[RPBE] galena (PbS) [Fm-3m], +1% biaxial strain in the (001) plane: atomic volume = 28.6 Å^3/atom [experiment: unstrained PbS (Fm-3m): volume 25.86 Å³/atom (120 K, diffraction)]
[DFT (PBE)] InAlO3 [R32], -2.4% biaxial strain in the (10-10) plane: atomic volume = 10.6 Å^3/atom
[r2SCAN meta-GGA] orthorhombic ordered Ga0.5Al0.5Sb0.25P0.25As0.5 [Fmm2, No. 42]: atomic volume = 23.6 Å^3/atom
[r2SCAN meta-GGA] Ti2Mo2CN [I-4m2], at 3 GPa: atomic volume = 12.5 Å^3/atom
[DFT (PBEsol)] Re2ZnAl [P4/mmm]: atomic volume = 14.3 Å^3/atom
[MACE-MPA-0+D3(BJ) (machine-learned potential)] cubic ordered BaTi0.5Zr0.5O3 [Fm-3m, No. 225]: atomic volume = 14.0 Å^3/atom
[DFT (PBEsol)] monoclinic Hf2PtNiSi2 [P21/m, No. 11]: atomic volume = 15.0 Å^3/atom
[DFT (PBE)] orthorhombic Ta2O5 [Pbam, No. 55]: atomic volume = 17.9 Å^3/atom [experiment: Ta2O5 (Pmmm): volume 12.73 Å³/atom (diffraction)]
[vdW-DF-cx] rhombohedral ordered PbS0.6Te0.4 [R-3m, No. 166]: atomic volume = 29.4 Å^3/atom
[DFT-LDA] trigonal PbHgSSe [P3m1, No. 156]: atomic volume = 31.1 Å^3/atom
[revPBE] rhombohedral Li2BiNbO6 [R3, No. 146]: atomic volume = 12.0 Å^3/atom
[DFT (PBEsol)] orthorhombic Zr3N2O3 [Cmc21, No. 36], -2% biaxial strain in the (100) plane: atomic volume = 13.9 Å^3/atom